Sr6Au9Ag3Al11Cd (space group P2) by r2SCAN -> lattice constant a 6.337 Å, lattice constant b 10.72 Å, lattice constant c 10.05 Å
Au$_4$ZrSc$_5$ (space group P4/mmm), (110) slab, 9.3 Å film by HSE06 (remark: doubtful: it includes the strain energy of another functional's geometry) -> surface energy 1.2 J/m²
Ga$_4$HgSb$_4$Se (space group R3m), gallium-site aluminum (site 4 of 4), 1 in 16 by r2SCAN+rVV10 (remark: doubtful: it includes the strain energy of another functional's geometry) -> substitution energy 0.0 eV
AuSc$_3$O$_6$ (space group P-1), (100) slab, 6.4 Å film by HSE06 -> calculated band gap 4.0 eV
ReSeTe, selenium-site antimony (site 1 of 2) in a sheet, 1 in 12 by HSE06 -> substitution energy 1.7 eV
MgCd2Zn3Te6 (space group Pmm2), neutral Te vacancy (site 4 of 6), 24-atom cell, from the pure elements by r2SCAN+D3(BJ)-ATM -> formation energy 3.4 eV
AgNa$_2$AsS$_4$ (space group I-4), neutral sulfur-on-silver antisite, 32-atom cell, from the pure elements by MACE-MPA-0 (machine-learned potential) -> formation energy 1.0 eV
Al$_2$CoFe$_4$ (space group R-3m) by HSE06 -> density of states within about 0.2 eV of the Fermi level 0.449 states/eV per atom, spin polarisation near the Fermi level -44.06 %, largest spin moment on one atom 2.934 μB
InYFr$_2$I$_6$ (space group Fm-3m), iodine-site chlorine, 1 in 24 by HSE06 -> calculated widest gap near the Fermi level 3.230 eV, calculated gap between filled and empty levels 3.230 eV
RhTa (space group P4/nmm) by SevenNet-0 (machine-learned potential) -> lowest optical phonon at the zone centre (negative if imaginary) 92.71 cm⁻¹
HgZnS2 (space group I-42d) by PBEsol -> formation energy -0.5 eV per atom
Ti8C5 (space group R-3m), Gd substituting for Ti (3-fold site), 1 in 16 by PBEsol -> lattice constant a 6.137 Å, lattice constant c 14.88 Å, mean distance from the doped site to its 3 nearest neighbours 2.381 Å, change in volume per atom 3.084 %
MgFeBi2O6 (space group R3), Ca substituting for Mg, 1 in 4 by r2SCAN -> density of states within about 0.4 eV of the Fermi level 0.113 states/eV per atom
Ti2SnO6 (space group P-31m) by LDA -> calculated band gap 1.8 eV
zinc-blende LiCl, (110) slab, 15.4 Å film by r2SCAN -> ionization potential 7.9 eV
CoAgCs$_2$I$_4$Cl$_2$ (space group C2/m) by HSE06 -> formation energy -1.0 eV per atom
Bi$_2$OS$_2$ (space group Cmme), sulfur-site tellurium (4-fold site), 1 in 12 by HSE06+D3(BJ) -> calculated widest gap near the Fermi level 1.056 eV, calculated gap between filled and empty levels 1.056 eV [expt.: undoped Bi2OS2 (tetragonal layered, CeOBiS2 type, P4/nmm): band gap 0.99 eV (powder, diffuse reflectance)]
Zn$_2$HgS$_2$Te (space group Imm2) by HSE06 -> volume 24 Å³ per atom
ordered Pb$_2$SnS$_{1.5}$Se$_{1.5}$ (space group Pmm2), neutral selenium vacancy (site 2 of 3), 24-atom cell by r2SCAN -> calculated gap between filled and empty levels 0.185 eV
MgZn3Sn2SO7 (space group Cm), middle pair by HSE06 -> lattice constant a 10.80 Å, lattice constant b 6.306 Å, lattice constant c 11.11 Å, shortest distance between the two S atoms 3.995 Å
Zr2S (space group Cmcm) by HISS (remark: doubtful: the average over energy may be far from the value at the Fermi level itself, and can even change the other way) -> density of states within about 0.4 eV of the Fermi level 0.323 states/eV per atom
Bi$_2$CaF$_8$ (space group I4/mmm), (101) slab, 10.0 Å film by WC (remark: doubtful: it includes the strain energy of another functional's geometry) -> surface energy 0.5 J/m²
BaPdCuGa2 (space group P4/nmm), (110) surface, 8.7 Å film by PET-OMat-S (machine-learned potential) -> surface energy 0.7 J/m²
Sn$_4$PtIr (space group P4/mmm) by PBEsol -> density of states within about 0.2 eV of the Fermi level 0.239 states/eV per atom, shear modulus (Hill average) 37.60 GPa, Young's modulus (Hill average) 102.1 GPa, elastic constant C11 169.1 GPa, elastic constant C12 99.81 GPa, elastic constant C13 90.74 GPa